Computed values

formula  space group  case  theory  remark  result  measured
orthorhombic Ga3BNAs3  Pmm2, No. 25  -  GGA-PBEsol  -  polycrystalline shear modulus in the Voigt-Reuss-Hill approximation 59.14 GPa; VRH Young's modulus 148.3 GPa; VRH Poisson's ratio 0.254; H_V (empirical estimate) 8.930 GPa; polycrystalline longitudinal sound velocity 5.672 km s⁻¹; transverse sound velocity v_t of the polycrystalline aggregate 3.256 km s⁻¹  -
2H-NbS2  P63/mmc, No. 194  -  HSE06+D3(BJ)  -  minimum optical phonon frequency ω_min at the Γ point (imaginary modes negative) 44.89 cm⁻¹  -
NbPt2Zn3  P4/mmm  -  PET-OMat-S (machine-learned potential)  -  formation energy per atom -0.4 eV per atom  -
WRh  P4/mmm  -  DFT-LDA  -  elastic constant C13 232.1 GPa; elastic constant C33 567.7 GPa; elastic constant C44 219.3 GPa; VRH Poisson's ratio 0.279; polycrystalline longitudinal sound velocity 5.915 km s⁻¹; transverse sound velocity v_t of the polycrystalline aggregate 3.277 km s⁻¹  -
cubic Hf3Sn  Pm-3n, No. 223  -  r2SCAN+D3(BJ)+SOC  -  formation energy per atom -0.3 eV per atom  -
beta-GaSe  P63/mmc  -  GW (G₀W₀@r2SCAN)  -  computed smallest direct gap 2.206 eV  smallest direct gap 1.97 eV (powder, diffuse reflectance)
monoclinic RbTlPdF3Br  Pm, No. 6  biaxially strained by -2% in the (001) plane  r²SCAN  -  static k value 10  -
monoclinic SrTiF5  C2/c, No. 15  6 GPa  PBEsol+SOC  -  total magnetic moment per atom 0.1 μ_B/atom  -
CdHfN2  R-3m  -  M06  -  computed band gap 3.4 eV  -
tetragonal MoPt3  I4/mmm, No. 139  -  MACE-MPA-0 (machine-learned potential)  -  average volume per atom 15 Å3/atom  -
monoclinic Ba4SnSiTe8  Pm, No. 6  -  optB86b-vdW  doubtful  electron effective mass m* 0.57 m_0  -
orthorhombic RbNaTiO3  Cmcm, No. 63  -  GGA-PBEsol  -  electron effective mass m* 1.55 m_0  -
tetragonal Ca4Pt2FeNiN2  I4/mmm, No. 139  -  r²SCAN  without LO-TO splitting  highest optical phonon frequency at Γ 829 cm⁻¹  -
monoclinic Cs3NaAuI2Cl  Pm, No. 6  -  HSE  -  computed smallest direct gap 3.915 eV  -
Sc6Pt4AlGa  C2/m  -  MACE-MPA-0 (machine-learned potential)  -  bulk modulus B_0 110 GPa  -
tetragonal Mg2SiS4  I-42m, No. 121  -  DFT-LDA  -  formation energy per atom -1.2 eV per atom  -